* ordered Mg0.5Zn0.5O(11-20) surface (space group P3m1), 6.5 Å thick: HSE06@PBE calculated bandgap energy 4.00 eV [lab value: Mg0.5Zn0.5O (alloy, P63mc): band gap = 4.5 eV (film)]